First-principles data

Al$_{5}$C$_{3}$N (space group P6$_{3}$/mmc) | HSE06 with spin-orbit coupling | calculated VBM–CBM gap 2.3 eV [observed: Al5C3N (alloy, P63/mmc): band gap = 2.2 eV]
chalcopyrite copper indium sulfide (space group I$\bar{4}$2d) | r2SCAN | volume per atom 21 Å3/atom [observed: volume = 21.22 Å³/atom (diffraction)]
Ag$_{2}$AuGe (space group Pmmn) | r2SCAN | magnetic moment 0.0 μ_B/atom
BrMoO$_{4}$Tm(001) (space group C2/m), on: cation | r2SCAN | E$_{ads}$ (CO, metal/metalloid ion site) -0.48 eV | E$_{ads}$ (H$_{2}$O, metal/metalloid ion site) -1.03 eV | ΔΔE_ads(CO − H$_{2}$O) at a metal/metalloid ion site 0.55 eV
Zn3Rh2TiO8 (space group C2/m) | HSE06 | calculated VBM–CBM gap 2.9 eV
NiHf3S6 (space group I41/amd) | r2SCAN | shear elastic modulus 40 GPa | Young's modulus of elasticity 104 GPa
C$_{2}$ScZr(10$\bar{1}$4) (space group R$\bar{3}$m) | r2SCAN | surface energy per unit area 1.6 J/m²
Ge$_{5}$N$_{2}$Sr$_{6}$ (space group Pmmn) | r2SCAN | magnetic moment 0.0 μ_B/atom